Simulation summary

ordered Cd0.5Hg0.5S (R3m, No. 160) by PBE (remark: without LO-TO splitting) => highest phonon wavenumber at q = 0 (without LO–TO splitting) 275 cm⁻¹
Sc2O2Se (I4/mmm, No. 139) by AM05 (remark: without LO-TO splitting) => highest phonon wavenumber at q = 0 (without LO–TO splitting) 597 cm⁻¹
Al4P3As (Cm) by GFN1-xTB (tight binding) (remark: without LO-TO splitting) => highest phonon wavenumber at q = 0 (without LO–TO splitting) 395 cm⁻¹
rocksalt titanium carbide by revTPSS (remark: without LO-TO splitting) => highest phonon wavenumber at q = 0 (without LO–TO splitting) 554 cm⁻¹
MoAg (P4/mmm) by PBEsol (remark: without LO-TO splitting) => highest phonon wavenumber at q = 0 (without LO–TO splitting) 212 cm⁻¹
InGa3Al2N6 (P3m1, No. 156) by SevenNet-0 (machine-learned potential) (remark: without LO-TO splitting) => highest phonon wavenumber at q = 0 (without LO–TO splitting) 738 cm⁻¹
YRh2Si2 (I4/mmm, No. 139), P = 4 GPa by PBEsol (remark: without LO-TO splitting) => highest phonon wavenumber at q = 0 (without LO–TO splitting) 484 cm⁻¹
ordered Ru2As0.5P0.5 (P4mm, No. 99) by PET-OMat-S (machine-learned potential) (remark: without LO-TO splitting) => highest phonon wavenumber at q = 0 (without LO–TO splitting) 444 cm⁻¹
CaZn2P2 (P-3m1, No. 164), -1% equibiaxial strain in (0001) by PBEsol (remark: without LO-TO splitting) => highest phonon wavenumber at q = 0 (without LO–TO splitting) 302 cm⁻¹
ordered In0.25Al0.75N (P3m1, No. 156), ε_[0001] = -3.6%, uniaxial by PET-OMat-S (machine-learned potential) (remark: without LO-TO splitting) => highest phonon wavenumber at q = 0 (without LO–TO splitting) 818 cm⁻¹
hcp copper (P63/mmc, No. 194), +1% equibiaxial strain in (11-20) by MEAM (force field) (remark: without LO-TO splitting) => highest phonon wavenumber at q = 0 (without LO–TO splitting) 208 cm⁻¹
In2GaAlP4 (Pmm2, No. 25) by PBEsol (remark: without LO-TO splitting) => highest phonon wavenumber at q = 0 (without LO–TO splitting) 412 cm⁻¹
HfVW (Imma, No. 74) by PET-OMat-S (machine-learned potential) (remark: without LO-TO splitting) => highest phonon wavenumber at q = 0 (without LO–TO splitting) 317 cm⁻¹
tetragonal tungsten disilicide, -2.4% equibiaxial strain in (001) by PBE (remark: without LO-TO splitting) => highest phonon wavenumber at q = 0 (without LO–TO splitting) 431 cm⁻¹; vs experiment: WSi2 (I4/mmm): highest zone-centre phonon = 450 cm⁻¹ (film, Raman scattering)
BaMgTi2O6 (R3m, No. 160) by PBE (remark: without LO-TO splitting) => highest phonon wavenumber at q = 0 (without LO–TO splitting) 805 cm⁻¹
InLiO (P-42m) by MACE-MPA-0 (machine-learned potential) (remark: without LO-TO splitting) => highest phonon wavenumber at q = 0 (without LO–TO splitting) 740 cm⁻¹
La2Ag4ZnAl (R-3m, No. 166) by PET-OMAD-S (machine-learned potential) (remark: without LO-TO splitting) => highest phonon wavenumber at q = 0 (without LO–TO splitting) 241 cm⁻¹
MnFe2Co3 (Cmmm) by MEAM (force field) (remark: without LO-TO splitting) => highest phonon wavenumber at q = 0 (without LO–TO splitting) 310 cm⁻¹
Cd6Se5Te (Cm) by PET-MAD-S 1.6 (machine-learned potential) (remark: without LO-TO splitting) => highest phonon wavenumber at q = 0 (without LO–TO splitting) 190 cm⁻¹
FeCo2Ni (R-3m) by PET-OMat-S (machine-learned potential) (remark: without LO-TO splitting) => highest phonon wavenumber at q = 0 (without LO–TO splitting) 274 cm⁻¹
ordered Hf0.5Zr0.5Se2 (P-4m2, No. 115) by PET-OMAD-S (machine-learned potential) (remark: without LO-TO splitting) => highest phonon wavenumber at q = 0 (without LO–TO splitting) 236 cm⁻¹
ZrMg (P4/mmm), on the lattice of PdMg by WC (remark: without LO-TO splitting) => highest phonon wavenumber at q = 0 (without LO–TO splitting) 405 cm⁻¹
K4As3 (Cmcm, No. 63) by PET-OMat-S (machine-learned potential) (remark: without LO-TO splitting) => highest phonon wavenumber at q = 0 (without LO–TO splitting) 237 cm⁻¹
zirconium monochloride, nanosheet, +1.6% in-plane biaxial strain by LDA (remark: without LO-TO splitting) => highest phonon wavenumber at q = 0 (without LO–TO splitting) 310 cm⁻¹
strontium subnitride (R-3m, No. 166) by PET-OMAD-S (machine-learned potential) (remark: without LO-TO splitting) => highest phonon wavenumber at q = 0 (without LO–TO splitting) 350 cm⁻¹
SrCuPbO4 (I4mm, No. 107) by SevenNet-l3i5 (machine-learned potential) (remark: without LO-TO splitting) => highest phonon wavenumber at q = 0 (without LO–TO splitting) 569 cm⁻¹
hexagonal close-packed rhodium by PBEsol (remark: without LO-TO splitting) => highest phonon wavenumber at q = 0 (without LO–TO splitting) 255 cm⁻¹
hcp silver by GFN1-xTB (tight binding) (remark: without LO-TO splitting) => highest phonon wavenumber at q = 0 (without LO–TO splitting) 164 cm⁻¹
antifluorite magnesium stannide (Fm-3m, No. 225) by PET-OMat-S (machine-learned potential) (remark: without LO-TO splitting) => highest phonon wavenumber at q = 0 (without LO–TO splitting) 205 cm⁻¹; vs experiment: highest zone-centre phonon = 221 cm⁻¹ (antifluorite, ceramic, 300 K, Raman spectroscopy)
MoSeTe, nanosheet by r2SCAN (remark: without LO-TO splitting) => highest phonon wavenumber at q = 0 (without LO–TO splitting) 324 cm⁻¹
Mg2SiGeO6 (R3, No. 146), +0.5% equibiaxial strain in (0001) by LDA (remark: without LO-TO splitting) => highest phonon wavenumber at q = 0 (without LO–TO splitting) 742 cm⁻¹
hexagonal close-packed zinc, ε_[0001] = +2%, uniaxial by PET-OMat-S (machine-learned potential) (remark: without LO-TO splitting) => highest phonon wavenumber at q = 0 (without LO–TO splitting) 158 cm⁻¹; vs experiment: unstrained Zn (hcp, P63/mmc): highest zone-centre phonon = 4.57 THz (80 K, Γ3+ mode)